Computed values

M08-HX run on BaSrHfS4 in Cmmm, +1% biaxial strain in the (001) plane finished: theoretical energy gap = 3.99 eV
HSE06 hybrid DFT run on PbMg2SeTe2 in Cm, on the lattice of PbCd2SeTe2 finished: theoretical energy gap = 2.16 eV
r2SCAN meta-GGA run on Ba6SnSiO2 in P4/mmm finished: theoretical energy gap = 0.00 eV
r2SCAN+D3(BJ) run on C8H10N2 in P2_1/c, at 2 GPa finished: theoretical energy gap = 6.23 eV
HISS run on K2TaAlO6 in Fm-3m, -1.5% uniaxial strain along [001] finished: theoretical energy gap = 0.00 eV
HSE06+D3(BJ) run on C18H14N2S4 in P2_1/c, +1% biaxial strain in the (100) plane, other dimensions held finished: theoretical energy gap = 3.02 eV
DD-r2SCANH run on Ca3V2O8 in C2/m, -2.25% uniaxial strain along [010] finished: theoretical energy gap = 6.08 eV; vs observed: unstrained Ca3V2O8 (R3c): band gap 3.55 eV (powder, UV-vis diffuse reflectance)
HSE06 hybrid DFT run on PbCd3S3Te in R3m finished: theoretical energy gap = 1.63 eV
HSE06 hybrid DFT run on Ca2Nb2SnGe in Cmcm finished: theoretical energy gap = 0.00 eV
DFT-LDA run on BaCd2Pd in Cmcm finished: theoretical energy gap = 0.00 eV
HSE06 hybrid DFT run on CuAsSe in P2_1/m, on the lattice of AgAsSe finished: theoretical energy gap = 0.00 eV
HSE06 hybrid DFT run on alpha-WSnO4, +3% shear strain between [001] and [100] finished: theoretical energy gap = 2.20 eV; vs observed: unstrained WSnO4 (α, Pnna): band gap 1.7 eV (approximate)
GGA-PBEsol run on Mo2IrAg2Pt3 in Pmm2, on the lattice of Mo2IrCo2Pt3 finished: theoretical energy gap = 0.00 eV
PBEsol+D3 run on InGa2Se3 in C2/m finished: theoretical energy gap = 1.01 eV
PBEsol+DMFT run on Ti2SiMoC4 in P3m1 finished: theoretical energy gap = 0.00 eV
HSE06 hybrid DFT run on MgPb3Sn2Se6 in P3m1, -2% uniaxial strain along [11-20] (remark: doubtful: the gap is so narrow that the bands may be crossed or inverted) finished: theoretical energy gap = 0.14 eV
GGA-PBEsol run on Ru2Ir3Co in Amm2, +1% uniaxial strain along [100] finished: theoretical energy gap = 0.00 eV
r2SCAN meta-GGA run on Hg2Cd2STe3 in Pmmm finished: theoretical energy gap = 0.00 eV
mBEEF run on PbGe2SSe2 in P3m1 finished: theoretical energy gap = 0.29 eV
MS-B86bl run on LuMn2Al5 in I4/mmm finished: theoretical energy gap = 0.00 eV
GGA-PBEsol run on Fe6GaAl5 in Cmmm, spins ferromagnetic finished: theoretical energy gap = 0.00 eV
HSE06 hybrid DFT run on Co4Sb4SeS3 in R3 finished: theoretical energy gap = 1.32 eV
optB88-vdW run on MnB in I4_1/amd finished: theoretical energy gap = 0.00 eV; vs observed: MnB (Pnma): band gap 0 eV (a metal, no gap)
optB86b-vdW run on Ba6SnO8 in Fm-3m finished: theoretical energy gap = 1.41 eV
r2SCAN+D3(BJ) run on Ag4SeF2 in I4/mmm finished: theoretical energy gap = 1.03 eV
HSEsol run on Ta4Fe2NiPdSn4 in I-4 finished: theoretical energy gap = 0.81 eV
MN15-L run on Hf2Sn in I4/mmm, +3% biaxial strain in the (001) plane, other dimensions held finished: theoretical energy gap = 0.00 eV
DFT-LDA run on Fe4PtNi in P6/mmm, -2% biaxial strain in the (0001) plane finished: theoretical energy gap = 0.00 eV
HSE06 hybrid DFT run on Y4N2STeSe in P-1, P-1 order with 80% unlike pairs finished: theoretical energy gap = 2.18 eV
DFT-LDA run on defect chalcopyrite HgGa2Se4 in I-4, +2% uniaxial strain along [001] finished: theoretical energy gap = 0.84 eV; vs observed: unstrained HgGa2Se4 (I-4): band gap 1.8 eV (powder, 295 K, diffuse reflectance)
HSE06 hybrid DFT run on Zn3Al2S5Se in R3, +2% biaxial strain in the (0001) plane finished: theoretical energy gap = 3.23 eV
HSE06 hybrid DFT run on palmierite-type Ba3Nb2O8 in R-3m, +1% biaxial strain in the (0001) plane, other dimensions held finished: theoretical energy gap = 6.10 eV